Simulation summary

## Hg3Zn3Se4Te2 (P3m1), +3% biaxial strain in the (0001) plane, other dimensions held
B3LYP results
remark: doubtful: the k-mesh, or the interpolation on it, may be too coarse
calculated band gap: 0.4 eV

## monoclinic C₂H₆N₄Se₂ (P2₁/c, no. 14), P = 4.5 GPa
DD-RSH-CAM results
calculated band gap: 2.5 eV

## triclinic Sc₂SO₅ (P1, no. 1), P = 5 GPa
HSE06 hybrid DFT results
calculated band gap: 5.0 eV

## monoclinic Y₄SeTe₅ (C2/m, no. 12), biaxial ε∥ = +1.2%, (010) plane
SG4 results
calculated band gap: 0.0 eV

## monoclinic C₁₈H₁₀Cl₂N₂O₄ (P2₁/c, no. 14), P = 4.5 GPa
rVV10 results
calculated band gap: 0.0 eV

## Rb2K2AuBr2Cl (P2/m), +2.4% biaxial strain in the (001) plane
revPBE0 results
calculated band gap: 4.6 eV

## orthorhombic HgZn₄S₃Se₂ (Imm2, no. 44), (100) in-plane biaxial strain of +2.4%, no out-of-plane cell relaxation
r2SCAN meta-GGA results
calculated band gap: 1.2 eV

## WO3 (R-3c)
DFT (PBEsol) results
calculated band gap: 0.8 eV
measured: WO3 (P21/c): band gap = 2.68 eV (bulk)

## trigonal RuCoPbO₆ (P312, no. 149)
PBEsol+DMFT results
calculated band gap: 0.0 eV

## monoclinic Ga₄Se₃S (Cm, no. 8), Cm ordering, 44% unlike pairs
r2SCAN+D3(BJ) results
calculated band gap: 1.6 eV

## orthorhombic MnFe₈Pd₂Ni (Pmm2, no. 25), -1.2% uniaxial strain parallel to [001]
HSE06 hybrid DFT results
calculated band gap: 0.0 eV

## tetragonal AgIn₆Bi (P4/mmm, no. 123)
HSE06 hybrid DFT results
calculated band gap: 0.0 eV

## SrLi2Se2 (C2/c)
DFT (PBEsol) results
calculated band gap: 2.6 eV

## orthorhombic Mg₂AsSb₃ (Cmc2₁, no. 36)
SCAN results
remark: doubtful: the gap is so narrow that the bands may be crossed or inverted
calculated band gap: 0.0 eV

## orthorhombic NaTbO₂ (Imma, no. 74)
HSE06 hybrid DFT results
calculated band gap: 3.1 eV

## monoclinic Pt₂NiCu₃ (C2/m, no. 12)
DFT (PBEsol) results
calculated band gap: 0.0 eV

## rhombohedral CaLu₂ZrO₆ (R3, no. 146)
HSE06 hybrid DFT results
calculated band gap: 6.2 eV

## trigonal Fe₃CoPdMn (P3m1, no. 156), P = 5 GPa
HSE06 hybrid DFT results
calculated band gap: 0.0 eV

## cubic Rb₂SeBr₆ (Fm3̄m, no. 225), constrained to the Rb₂SeCl₆ lattice
HSEsol results
calculated band gap: 2.0 eV

## tetragonal Gd₃O₂F₄ (I4/mmm, no. 139)
DFT (PBEsol) results
calculated band gap: 0.0 eV

## Cd2Mg4S5Se (P3m1), +3% shear strain between [11-20] and [0001]
PBE0 results
calculated band gap: 3.0 eV

## triclinic C₁₄H₄Br₁₀ (P1̄, no. 2), P = 1 GPa
HSE06+D3 results
calculated band gap: 3.6 eV

## orthorhombic TiCo₃Ni₂ (Amm2, no. 38), constrained to the FeCo₃Ni₂ lattice
r2SCAN meta-GGA results
calculated band gap: 0.0 eV

## 1T-TaTe2 (P-3m1)
HSE03 results
calculated band gap: 0.0 eV
measured: TaTe2 (C2/m): band gap = 0 eV (metallic, no gap)